Computed values

DFT-PBEsol run on MgZn2O3 in I4/mmm, -1.6% biaxial strain in the (001) plane (remark: without LO-TO splitting) finished: ω_max(Γ) = 503 1/cm
Stillinger-Weber (force field) run on Cd7S2Se2Te3 in R3m, on the lattice of Hg7S2Se2Te3 (remark: without LO-TO splitting) finished: ω_max(Γ) = 346 1/cm
DFT-PBEsol run on anti-NiAs-type NbN (remark: without LO-TO splitting) finished: ω_max(Γ) = 661 1/cm
DFT-PBEsol run on InGaAl2Sb4 in P-42m (remark: without LO-TO splitting) finished: ω_max(Γ) = 315 1/cm
DFT (r2SCAN) run on monoclinic NaICl2 in C2/c, no. 15 (remark: without LO-TO splitting) finished: ω_max(Γ) = 263 1/cm
MACE-MPA-0+D3(BJ) (machine-learned potential) run on rhombohedral Sb4Se3 in R-3m, no. 166, -2% [1-100] uniaxial strain (remark: without LO-TO splitting) finished: ω_max(Γ) = 178 1/cm
DFT (r2SCAN) run on α-B in R-3m, +1.5% uniaxial strain along [11-20] (remark: without LO-TO splitting) finished: ω_max(Γ) = 1184 1/cm
SevenNet-0+D3(BJ) (machine-learned potential) run on trigonal HgZn3Se2Te2 in P3m1, no. 156, +1.5% [11-20] uniaxial strain (remark: without LO-TO splitting) finished: ω_max(Γ) = 204 1/cm
DFT-PBEsol run on tetragonal CaAl2Se4 in I-42m, no. 121 (remark: without LO-TO splitting) finished: ω_max(Γ) = 415 1/cm
hybrid DFT (HSE06) run on cubic TiPt2Al in Fm-3m, no. 225, with the lattice vectors of TiCu2Al (remark: without LO-TO splitting) finished: ω_max(Γ) = 341 1/cm
r2SCAN+D3(BJ)-ATM run on rhombohedral CsKNb2O6 in R3m, no. 160 (remark: without LO-TO splitting) finished: ω_max(Γ) = 861 1/cm
rVV10 run on monoclinic Pt2InF8 in C2/m, no. 12 (remark: without LO-TO splitting) finished: ω_max(Γ) = 548 1/cm
BEEF-vdW run on trigonal RbMgSbI6 in P312, no. 149, pressurized to 8 GPa (remark: without LO-TO splitting) finished: ω_max(Γ) = 279 1/cm
WC run on cubic Mg3HgTe4 in P-43m, no. 215 (remark: without LO-TO splitting) finished: ω_max(Γ) = 264 1/cm
DFT-PBEsol run on Ca2SbH in P4/nmm (remark: without LO-TO splitting) finished: ω_max(Γ) = 974 1/cm
r2SCAN+rVV10 run on hexagonal SnCdSeTe in P63mc, no. 186 (remark: without LO-TO splitting) finished: ω_max(Γ) = 196 1/cm
DFT (r2SCAN) run on orthorhombic NbP in Cmcm, no. 63 (remark: without LO-TO splitting) finished: ω_max(Γ) = 403 1/cm [lab value: NbP (I41md): highest zone-centre phonon = 391 cm⁻¹ (single crystal, Raman at room temperature)]
BLYP run on monteponite (CdO), +2.4% biaxial (001) strain at constant perpendicular cell length (remark: without LO-TO splitting) finished: ω_max(Γ) = 215 1/cm [lab value: unstrained CdO (rocksalt, Fm-3m): highest zone-centre phonon = 262 cm⁻¹ (infrared measurements)]
DFT-PBEsol run on OsPdBi in F-43m (remark: without LO-TO splitting) finished: ω_max(Γ) = 180 1/cm
rVV10 run on Ga2SeS in R3m, +1% uniaxial strain along [1-100] (remark: without LO-TO splitting) finished: ω_max(Γ) = 321 1/cm [lab value: unstrained GaSe0.5S0.5 (alloy, layered hexagonal, P63/mmc): highest zone-centre phonon = 340 cm⁻¹ (Raman spectroscopy)]
rev-vdW-DF2 run on hexagonal ZrS2 in P63mc, no. 186, (0001) plane strained biaxially by -1.5% (remark: without LO-TO splitting) finished: ω_max(Γ) = 351 1/cm [lab value: unstrained ZrS2 (1T trigonal (phase I), P-3m1): highest zone-centre phonon = 332.7 cm⁻¹ (powder, Raman scattering)]
DFT-PBEsol run on tetragonal Rb2AgZrOF5 in I4mm, no. 107, with the lattice vectors of Rb2NaZrOF5 (remark: without LO-TO splitting) finished: ω_max(Γ) = 781 1/cm
hybrid DFT (HSE06) run on tetragonal Mo3Au2 in I4/mmm, no. 139, with the lattice vectors of Ta3Au2 (remark: without LO-TO splitting) finished: ω_max(Γ) = 275 1/cm
DFT (r2SCAN) run on orthorhombic Ti2Ga3N5 in Imm2, no. 44, with the lattice vectors of Sc2Ga3N5 (remark: without LO-TO splitting) finished: ω_max(Γ) = 610 1/cm